DFT results

FeB2 [P6/mmm], +2.4% uniaxial strain along [0001] by WC → density of states N(E) averaged over approximately EF ± 0.2 eV 0.797 states/eV per atom, mean carrier speed at the Fermi energy 2.807 10⁵ m/s, DOS spin polarization near EF -57.38 %, maximum site-projected spin moment 0.651 μB
In3GaTe2Se2 [C2], -2.4% [001] uniaxial strain by SevenNet-0 (machine-learned potential) → V/N 30.5 Å^3/atom
rock-salt BaS by WC → V/N 32.0 Å^3/atom; vs experiment: volume 32.58 Å³/atom (diffraction)
MgSnS3 [P1], constrained to the MgTiS3 lattice by r²SCAN → theoretical bandgap energy 1.00 eV
ZrH2 [Fm-3m], constrained to the TiH2 lattice by GGA-PBE → density of states N(E) averaged over approximately EF ± 0.2 eV 0.370 states/eV per atom, mean carrier speed at the Fermi energy 3.066 10⁵ m/s, c11 214.4 GPa, c12 381.0 GPa, c44 -77.80 GPa
rock-salt TiC [Fm-3m] by GGA-PBEsol → c44 174.0 GPa, polycrystalline Poisson's ratio ν (Hill average) 0.212, longitudinal sound speed in the polycrystalline material 10.18 km/s, transverse elastic wave velocity in the polycrystal 6.155 km/s, Debye temperature derived from elastic moduli 943.3 K; vs experiment: C44 175 GPa (cubic, single crystal, 298 K), Poisson's ratio 0.19 (face centered cubic), longitudinal speed of sound 10.09 km/s (ceramic, 96% dense, pulse-echo ultrasonic), transverse speed of sound 6.1 km/s (ceramic, 96% dense, pulse-echo ultrasonic), Debye temperature 923 K
PtInTl [F-43m] by GGA-PBEsol → enthalpy of formation -0.24 eV per atom
Hf2TaNbC4 [I4/mmm] by GGA-PBE → V/N 11.8 Å^3/atom
AgO2 [Cmcm] by r2SCAN+rVV10 → V/N 11.5 Å^3/atom
Ag3AlO3 [R32] by SevenNet-0 (machine-learned potential) → V/N 15.2 Å^3/atom
HfGeTi2O8 [Pmm2] by r2SCAN+rVV10 (remark: doubtful) → lattice parameter c 11.44 Å
Ga7AlP6Sb2 [Pm], under biaxial strain of -3% in the (001) plane by GGA-PBEsol → elastic strain energy 18.16 meV/atom, average in-plane stress (tensile positive) -4.429 GPa
SrN2 [I4/mmm] by GGA-PBE → lattice constant a 3.850 Å, lattice parameter c 6.302 Å, density 4.110 g/cm^3, average distance from each atom to its closest neighbor 1.677 Å; vs experiment: a = 3.805, c = 6.296 Å (298 K, powder X-ray diffraction)
LiPbH3 [Pm-3m] by GGA-PBEsol → V/N 10.5 Å^3/atom
PdAuBi8 [C222], -1.5% [010] uniaxial strain by PET-OMat-S (machine-learned potential) → V/N 29.3 Å^3/atom
TiTaSi2 [P-6m2] by MACE-MPA-0 (machine-learned potential) → lowest Γ-point phonon frequency excluding acoustic modes (imaginary reported as negative) 111.0 cm-1
BaSrHf2O6 [P4/mmm], shear strain of +2.4% between the [110] and [001] directions by PET-OMat-S (machine-learned potential) → elastic strain energy 2.198 meV/atom, shear stress σs 2.021 GPa
fcc Ti by WC → B0 117 GPa; vs experiment: Ti (P63/mmc): bulk modulus 107.3 GPa (300 K)
Li2PbPBi [P4mm] by GGA-PBEsol (remark: doubtful) → lattice constant a 3.728 Å, lattice parameter c 8.553 Å, average Bi-site bond length (5 nearest neighbors) 3.069 Å
RbFeTe2 [C2/c] by GGA-PBE → density 4.538 g/cm^3, average distance from each atom to its closest neighbor 2.847 Å, lattice constant a 8.046 Å, b-axis length 13.01 Å, lattice parameter c 5.982 Å, β (conventional cell) 112.0 degrees
La4N3F3 [P2/m], under biaxial strain of -4.5% in the (001) plane by r²SCAN → theoretical minimum vertical band gap 1.304 eV
chalcopyrite ZnSiAs2 by HSE06@PBE → theoretical minimum vertical band gap 1.749 eV; vs experiment: smallest direct gap 2.13 eV (chalcopyrite, 298 K)
NbW6 [C2/m], +2% biaxial strain in the (001) plane by GGA-PBE → density of states N(E) averaged over approximately EF ± 0.2 eV 0.381 states/eV per atom, elastic strain energy 18.61 meV/atom, average in-plane stress (tensile positive) 9.144 GPa
CdHgCl2Br2 [P2_1/m], uniaxial strain ∥ [010]: +1.6%, transverse dimensions constant by PBE+D3(BJ) (remark: doubtful) → hole effective mass (harmonic mean over directions) 1.269 m_e
TiSiO4 [C2], +2% (001) biaxial strain, out-of-plane dimension fixed by rigid-ion Morse (force field) → elastic strain energy 12.20 meV/atom, average in-plane stress (tensile positive) 4.689 GPa
Ga3AlN3P [P3m1] by PBE+D3 → theoretical bandgap energy 0.00 eV
4H-SiC [P6_3mc], -3.6% (0001) biaxial strain, out-of-plane dimension fixed by GGA-PBEsol → hole effective mass (harmonic mean over directions) 0.763 m_e, elastic strain energy 54.08 meV/atom, average in-plane stress (tensile positive) -25.32 GPa; vs experiment: unstrained SiC (4H, P63mc): hole mass 1 m_e (density-of-states)
ZrTiN2 [P4/mmm], +1.5% [001] uniaxial strain by PET-MAD-S 1.6 (machine-learned potential) (remark: without LO-TO splitting) → highest Γ-point phonon frequency 542 cm-1
AlB5P6 [P-62m] by DFT-LDA (remark: doubtful) → density of states N(E) averaged over approximately EF ± 0.4 eV 0.065 states/eV per atom
HfVN2 [Imm2], on the lattice of NbVN2 by GGA-PBEsol → net magnetization 0.12 μB per atom
AuSbO2 [P3m1] by MACE-MPA-0 (machine-learned potential) → c11 96.89 GPa, c12 84.95 GPa, c13 63.03 GPa, c33 -15.09 GPa, c44 -42.93 GPa
InLi3Se2 [Cmme] by SevenNet-l3i5 (machine-learned potential) → lowest Γ-point phonon frequency excluding acoustic modes (imaginary reported as negative) -63.63 cm-1